- MnFeAs [P4/nmm]: PET-OMat-S (machine-learned potential) volume 13.6 Å³ per atom; vs lab value: volume 14.00 Å³/atom (diffraction)
- tetragonal perovskite BaTiO3, +1% uniaxial strain along [001]: rigid-ion Morse (force field) (remark: doubtful) volume 12.9 Å³ per atom; vs lab value: unstrained BaTiO3 (P4mm): volume 12.81 Å³/atom (298 K, diffraction)
- RbO4Cl [F-43m]: DFT (PBE) volume 19.8 Å³ per atom; vs lab value: volume 18.65 Å³/atom (diffraction)
- Al5P2As3 [R3m]: DFT (LDA) volume 21.6 Å³ per atom
- HfS2 [P6_3mc]: DFT (LDA) volume 21.1 Å³ per atom
- LaIrGe3 [I4mm]: DFT (LDA) volume 19.4 Å³ per atom
- Hf5ZrN6 [P2/m]: DFT (r2SCAN) volume 11.6 Å³ per atom
- ZrMoN2 [R-3m]: PET-OMat-S (machine-learned potential) volume 11.0 Å³ per atom
- Cu3In5Sn3Sb [Amm2], -0.8% uniaxial strain along [010]: revPBE+D3(BJ) volume 23.3 Å³ per atom
- AsGa3N2Sb2 [Cm]: MACE-MPA-0 (machine-learned potential) volume 19.9 Å³ per atom
- Cu6S5Te [P3m1]: PET-OMat-S (machine-learned potential) volume 18.7 Å³ per atom
- Sn5Ge7 [C2], +3% biaxial strain in the (010) plane: DFT (PBEsol) volume 25.1 Å³ per atom
- thortveitite-type Mg2P2O7: DFT (PBEsol) volume 10.7 Å³ per atom; vs lab value: volume 10.69 Å³/atom (diffraction)
- ZrTi3O8 [Cm], -1.5% biaxial strain in the (010) plane: SevenNet-0+D3(BJ) (machine-learned potential) volume 12.1 Å³ per atom
- Sn [P63/mmc]: PET-MAD-S 1.6 (machine-learned potential) volume 35.6 Å³ per atom; vs lab value: Sn (I41/amd): volume 27.05 Å³/atom (diffraction)
- InBAlN3 [P3m1]: DFT (PBE) volume 10.8 Å³ per atom